Calculated properties

HSE06 hybrid DFT run on Fr₃Ag₃Sb₂ (space group R3̄m, rhombohedral) finished: bulk modulus = 15 GPa
MACE-MPA-0 (machine-learned potential) run on V2Fe3Si (space group P63/mmc) finished: bulk modulus = 192 GPa
PET-OMat-S (machine-learned potential) run on Ba₄Ag₃Al (space group Pmm2, orthorhombic) finished: bulk modulus = 20 GPa
DFT (PBEsol) run on LaAuGa₂ (space group Cmcm, orthorhombic) finished: bulk modulus = 91 GPa
DFT (PBEsol) run on Mg₂Si (space group Fm3̄m, cubic) finished: bulk modulus = 57 GPa; vs lab value: bulk modulus 55 GPa
DFT (PBEsol) run on Zr₈CN₂ (space group C2/m, monoclinic) finished: bulk modulus = 141 GPa
SevenNet-0 (machine-learned potential) run on Mo₁₂NiPtGa₂ (space group Fm3̄, cubic) finished: bulk modulus = 255 GPa
PET-OMat-S (machine-learned potential) run on Hf₃TaMn₄ (space group P4/mmm, tetragonal) finished: bulk modulus = 155 GPa
DFT (PBEsol) run on open-framework Si (Si24) finished: bulk modulus = 82 GPa; vs lab value: bulk modulus 91 GPa (powder, synchrotron X-ray diffraction in a diamond anvil cell)
DFT (PBEsol) run on Ag3BrI2 (space group Imm2) finished: bulk modulus = 35 GPa
PET-OMAD-S (machine-learned potential) run on Y₅PdIn₄ (space group P4/mmm, tetragonal) finished: bulk modulus = 63 GPa
DFT (PBEsol) run on MgAg₂Zn (space group P4/mmm, tetragonal) finished: bulk modulus = 90 GPa
DFT (PBEsol) run on Zr₂Fe₈SiGe₃ (space group Amm2, orthorhombic) finished: bulk modulus = 204 GPa
MACE-MPA-0 (machine-learned potential) run on Ti₈Ga₄CN₃ (space group P3̄m1, trigonal) finished: bulk modulus = 147 GPa
SevenNet-l3i5 (machine-learned potential) run on SrFe2O6 (space group P-31m) (remark: not the ground state) finished: bulk modulus = 82 GPa
r2SCAN meta-GGA run on La₂FeGaC (space group P4/mmm, tetragonal) finished: bulk modulus = 57 GPa
DFT (PBEsol) run on Sc₄MoAl₃ (space group I4/mmm, tetragonal) finished: bulk modulus = 93 GPa
SevenNet-l3i5 (machine-learned potential) run on Au₂GeBi₂ (space group P1̄, triclinic) finished: bulk modulus = 55 GPa
r2SCAN meta-GGA run on Y₃InIr₄O₁₄ (space group R3̄m, rhombohedral) finished: bulk modulus = 218 GPa
PET-OMat-S (machine-learned potential) run on LaTiAlGe₂ (space group I4̄m2, tetragonal) finished: bulk modulus = 83 GPa
rigid-ion Morse (force field) run on clinopyroxene SrCoGe₂O₆ finished: bulk modulus = 85 GPa
DFT (PBEsol) run on MgCo₅Ga₄ (space group P4/mmm, tetragonal) finished: bulk modulus = 170 GPa
DFT (PBEsol) run on Ni₄Cu₃Al (space group I4/mmm, tetragonal) finished: bulk modulus = 194 GPa
DFT (PBEsol) run on RbLiZnSe₂ (space group I4̄m2, tetragonal) finished: bulk modulus = 29 GPa